First-principles data

- Ge$_{3}$Sn$_{2}$Se$_{2}$Te$_{3}$ (C2/m): HISS atomic volume 27.1 Å³ per atom
- Zr$_{2}$CoGe (zirconium cobalt germanide) (P2$_{1}$/m): DFT (r2SCAN) length of lattice vector a 5.424 Å, b 3.751 Å, lattice parameter c 7.482 Å, mass per unit volume 7.341 g cm⁻³, mean nearest-neighbour (NN) spacing 2.552 Å, angle β between the conventional lattice vectors a and c 111.1 °
- TiNb6Au (Amm2): PET-MAD-S 1.6 (machine-learned potential) bulk modulus B 140 GPa
- Ir-V-Al compound Ir$_{2}$VAl (Fm-3m), in the unit cell of Mn$_{2}$VAl: r2SCAN+SOC DOS near E$_{F}$ (about ±0.2 eV) 0.873 states/eV per atom, maximum local spin moment 1.459 μB, maximum absolute local orbital moment 0.055 μB
- Sc-Co-Zn compound Sc$_{3}$Co$_{4}$Zn (R-3m), in the unit cell of Sc$_{3}$Rh$_{4}$Zn: DFT-PBEsol mean nearest-neighbour (NN) spacing 2.627 Å, first-shell ⟨d⟩ at the Co site 2.833 Å
- TaC (P-62m), -3% biaxial strain in the (10-10) plane: DFT (r2SCAN) atomic volume 11.9 Å³ per atom; vs measured: unstrained TaC (Fm-3m): volume 11.04 Å³/atom (diffraction)
- Fe-Pt compound Fe$_{7}$Pt (Pmmm), in the unit cell of Fe$_{7}$Ni: DFT (r2SCAN) mean nearest-neighbour (NN) spacing 2.435 Å, ⟨d⟩ from the Pt site to its 8 NNs 2.513 Å
- Au$_{2}$Ni$_{2}$TeO$_{6}$ (C2/m): DFT-PBEsol (remark: not the ground state) atomic volume 13.3 Å³ per atom